DFT results

## HfZr2Pt4Ge4 in Immm, at 4 GPa
r²SCAN results
cell parameter a: 4.060 Å
unit-cell parameter b: 6.846 Å
c: 13.29 Å
density: 12.87 g cm⁻³
average nearest-neighbor distance ⟨d$_{NN}$⟩: 2.560 Å
distance from zirconium to the closest atom in its first coordination shell: 2.913 Å

## Ge$_{2}$Sb$_{2}$Se$_{5}$ in Cm, #8, +1.5% uniaxial strain along [100]
r²SCAN results
cell parameter a: 12.92 Å
unit-cell parameter b: 5.706 Å

## CaBaNH in P6$_{3}$mc, #186, +1.2% uniaxial strain along [0001]
HSE results
cell parameter a: 4.285 Å
c: 9.798 Å
density: 4.101 g cm⁻³
average nearest-neighbor distance ⟨d$_{NN}$⟩: 2.428 Å
distance from barium to the closest atom in its first coordination shell: 2.483 Å
average strain perpendicular to the loading direction: -0.221 %

## Zn$_{3}$MgSTe$_{3}$ in Amm2, #38, -1% uniaxial strain along [100]
HSE results
cell parameter a: 4.231 Å
unit-cell parameter b: 8.558 Å
c: 12.17 Å
density: 4.787 g cm⁻³
average nearest-neighbor distance ⟨d$_{NN}$⟩: 2.555 Å
distance from zinc to the closest atom in its first coordination shell: 2.430 Å

## Ti4SnC2Se in P-6m2, at 5 GPa
r²SCAN results
cell parameter a: 3.185 Å
c: 12.56 Å
density: 6.216 g cm⁻³
average nearest-neighbor distance ⟨d$_{NN}$⟩: 2.293 Å
distance from tin to the closest atom in its first coordination shell: 2.923 Å
distance from tin to the furthest atom in its first coordination sphere: 3.185 Å

## Pb2MgCdSn2Se6 in C2, -1.5% biaxial strain in the (010) plane
HSE results
cell parameter a: 7.205 Å
unit-cell parameter b: 12.77 Å
c: 7.208 Å
density: 6.763 g cm⁻³
average nearest-neighbor distance ⟨d$_{NN}$⟩: 2.830 Å
distance from selenium to the closest atom in its first coordination shell: 2.738 Å

## Zr-Pt-In compound ZrPtIn in P$\bar{6}$2m, #189
GGA-PBEsol results
cell parameter a: 7.425 Å
c: 3.605 Å
density: 11.61 g cm⁻³
average nearest-neighbor distance ⟨d$_{NN}$⟩: 2.774 Å

## Ta3Co5 in Cmmm, at 16 GPa
r²SCAN results
cell parameter a: 6.769 Å
unit-cell parameter b: 7.631 Å
c: 3.778 Å
density: 14.25 g cm⁻³
average nearest-neighbor distance ⟨d$_{NN}$⟩: 2.474 Å
distance from tantalum to the closest atom in its first coordination shell: 2.434 Å

## Sr4Pd8Bi3Sb in Fmm2, -3% biaxial strain in the (010) plane
r²SCAN results
cell parameter a: 9.239 Å
unit-cell parameter b: 14.79 Å
c: 11.08 Å
density: 8.559 g cm⁻³
average nearest-neighbor distance ⟨d$_{NN}$⟩: 2.804 Å
distance from antimony to the closest atom in its first coordination shell: 2.696 Å

## Ca-Sc-Pt compound CaSc$_{2}$Pt$_{3}$ in P4/mmm, #123, +1.5% uniaxial strain along [001]
r²SCAN results
cell parameter a: 3.304 Å
c: 10.45 Å
density: 10.41 g cm⁻³
average nearest-neighbor distance ⟨d$_{NN}$⟩: 2.841 Å
distance from platinum to the closest atom in its first coordination shell: 2.761 Å
distance from platinum to the furthest atom in its first coordination sphere: 3.304 Å

## La-Co-Zn-Cd compound La$_{4}$Co$_{2}$ZnCd$_{2}$ in Pm, #6
r²SCAN results
cell parameter a: 7.548 Å
unit-cell parameter b: 3.856 Å
c: 8.140 Å
density: 7.156 g cm⁻³
average nearest-neighbor distance ⟨d$_{NN}$⟩: 2.774 Å
β (conventional cell): 109.3 degrees

## ordered HfS$_{1.5}$Te$_{0.5}$ in C2/m, #12, +2% uniaxial strain along [010]
r²SCAN+D3(BJ) results
cell parameter a: 25.10 Å
unit-cell parameter b: 3.779 Å
c: 6.367 Å
density: 6.508 g cm⁻³
average nearest-neighbor distance ⟨d$_{NN}$⟩: 2.583 Å
distance from hafnium to the closest atom in its first coordination shell: 2.519 Å

## BiSb$_{7}$O$_{12}$ in P1, #1
rev-vdW-DF2 results
cell parameter a: 5.655 Å
unit-cell parameter b: 7.303 Å
c: 8.330 Å
density: 6.476 g cm⁻³
average nearest-neighbor distance ⟨d$_{NN}$⟩: 2.062 Å

## Nb3TiC2Sn2 in P3m1
r²SCAN results
cell parameter a: 3.248 Å
c: 13.73 Å
density: 7.785 g cm⁻³
average nearest-neighbor distance ⟨d$_{NN}$⟩: 2.378 Å

## TmBi2O4Cl in P4/mmm
GGA-PBEsol results
cell parameter a: 3.824 Å
c: 8.841 Å
density: 8.816 g cm⁻³
average nearest-neighbor distance ⟨d$_{NN}$⟩: 2.374 Å
experiment: a = 3.833, c = 8.868 Å (diffraction)

## Pd-Ni-Ag compound Pd$_{6}$NiAg in P4/mmm, #123, +1% uniaxial strain along [001]
GGA-PBEsol results
cell parameter a: 3.845 Å
c: 7.756 Å
density: 11.66 g cm⁻³
average nearest-neighbor distance ⟨d$_{NN}$⟩: 2.684 Å
distance from nickel to the closest atom in its first coordination shell: 2.673 Å
distance from nickel to the furthest atom in its first coordination sphere: 2.719 Å